{"compound": "cubic arsenious oxide", "method": "r²SCAN+rVV10", "volume [A^3/atom]": 16.3, "experiment": "volume = 16.97 Å³/atom (295 K, diffraction)"}
{"compound": "Sr7CdTi6Ir2O24", "space_group": "P2, #3", "method": "DFT-HSE06", "volume [A^3/atom]": 11.8}
{"compound": "Cu23In6", "space_group": "Fm-3m", "method": "DFT-r2SCAN", "volume [A^3/atom]": 13.8}
{"compound": "alpha-cobalt(II) metavanadate", "space_group": "C2/m, #12", "method": "DFT-r2SCAN", "volume [A^3/atom]": 11.2, "experiment": "CoV2O6 (C2): volume = 11.12 Å³/atom (diffraction)"}
{"compound": "Rh3Cu2Sb", "space_group": "P-3m1, #164", "method": "r²SCAN+rVV10", "volume [A^3/atom]": 13.8}
{"compound": "KLaTe4", "space_group": "P4/nbm", "method": "DFT-r2SCAN", "volume [A^3/atom]": 36.6}
{"compound": "LaRuSi3", "space_group": "I4mm", "method": "DFT-r2SCAN", "volume [A^3/atom]": 18.1}
{"compound": "La6BO6N3", "space_group": "Cmcm, #63", "method": "DFT-r2SCAN", "volume [A^3/atom]": 15.7, "experiment": "volume = 15.84 Å³/atom (diffraction)"}